| Crystal | Symmetry | Case | Theory | Remark | Result | experiment |
|---|---|---|---|---|---|---|
| tetradymite-type Bi₂Te₂Se | R3̄m | - | rVV10 | without LO-TO splitting | highest Γ-point phonon frequency 142 cm^-1 | highest zone-centre phonon = 155 cm⁻¹ (at 10 K, by Raman scattering, on a single crystal) |
| AgCaScF6 | P3 | - | DFT-PBEsol | - | Voigt–Reuss–Hill shear modulus 37.80 GPa; Young's modulus E in the Hill approximation 101.1 GPa; elastic tensor component C11 142.0 GPa; elastic tensor component C12 74.96 GPa; elastic tensor component C13 85.31 GPa | - |
| Ba₂Cu₃O₅ | Cmmm | - | SevenNet-0 (machine-learned potential) | - | compression modulus 92 GPa | - |
| LaAg3Al2 | P6/mmm | - | DFT-HSE06 | - | electronic density of states near the Fermi level (within about 0.4 eV) 0.441 states/eV per atom | - |
| RuRh₂Ag | P4/mmm | - | PBEsol+DMFT | - | calculated bandgap 0.00 eV | - |
| InGaAsBi | P4̄m2 | - | DFT-r2SCAN | without LO-TO splitting | highest Γ-point phonon frequency 227 cm^-1 | - |
| LaSnO | P4/nmm | - | DFT-PBEsol | doubtful | resistivity ρ at 300 K 36.9 micro-ohm cm | - |
| ordered InSe₀.₂₅S₀.₇₅ | Cm | (100) in-plane biaxial strain of -1% | HSE06+D3(BJ) | - | calculated bandgap 1.68 eV | - |
| ordered NiTe₀.₂₅S₀.₇₅ | Pm | -0.75% uniaxial strain parallel to [100] | r2SCAN+rVV10+SOC | - | electronic density of states near the Fermi level (within about 0.2 eV) 0.693 states/eV per atom | - |
| In3CuCl4 | I-42m | - | PET-OMat-S (machine-learned potential) | - | ΔEf -0.79 eV atom⁻¹ | - |
| scandium sesquitelluride | R3̄c | - | PET-OMAD-S (machine-learned potential) | - | cell volume per atom 29.3 Å³/atom | Sc2Te3 (Fddd): volume = 29.41 Å³/atom (298 K, diffraction) |
| WRh₂Cu | Fmmm | - | PET-MAD-S 1.6 (machine-learned potential) | - | cell volume per atom 13.7 Å³/atom | - |
| KGeO6I | P312 | +1.2% uniaxial strain along [1-100] | optB86b-vdW | - | calculated bandgap 2.42 eV | - |
| Ba₄Ca₂HfO₈ | I4/mmm | - | DFT-PBEsol | doubtful: the cell and its end members may not have kept one structure | mixing energy relative to Ba₆HfO₈ and Ca₆HfO₈ in the Fm3̄m structure 109.9 meV atom⁻¹ | - |
| zircon-type yttrium vanadate | - | - | DFT-PBEsol | - | Voigt–Reuss–Hill shear modulus 50.58 GPa; Young's modulus E in the Hill approximation 135.2 GPa; elastic tensor component C11 247.2 GPa; elastic tensor component C12 50.54 GPa; elastic tensor component C13 87.43 GPa | Young's modulus = 133 GPa, C11 = 244.5 GPa (zircon, 300 K, ultrasonic), C12 = 48.9 GPa, C13 = 81.2 GPa |
| Li₃H₃P₂ | Pm | - | RPA@r2SCAN | - | ΔEf -0.38 eV atom⁻¹ | - |
| ordered In₀.₅Ga₀.₂₅Al₀.₂₅Sb₀.₇₅As₀.₂₅ | P1 | - | DFT-PBEsol | - | compression modulus 50 GPa | - |
| LuH₂Br | R3̄m | - | r2SCAN+D3(BJ) | - | hole effective mass (harmonic mean over directions) 0.238 m0 | - |
| Cs3SO4F | P-43m | - | PBEsol+D4 | - | cell volume per atom 22.3 Å³/atom | - |
| ordered ZnTe₀.₅Se₀.₅ | Cm | (001) in-plane biaxial strain of +0.8% | DFT-r2SCAN | without LO-TO splitting | highest Γ-point phonon frequency 233 cm^-1 | - |
| MgSc2Pd3 | P4/mmm | - | DFT-r2SCAN | - | cell volume per atom 17.2 Å³/atom | - |
| SrAs2Se4 | P1 | - | DFT-PBEsol | - | cell volume per atom 28.0 Å³/atom | - |
| Cu2ZnSiSe2Te2 | Fmm2 | -2% uniaxial strain along [001] | DFT-PBEsol | without LO-TO splitting | highest Γ-point phonon frequency 366 cm^-1 | - |
| LaPtPdIn | R3m | - | DFT-r2SCAN | - | calculated bandgap 0.00 eV | - |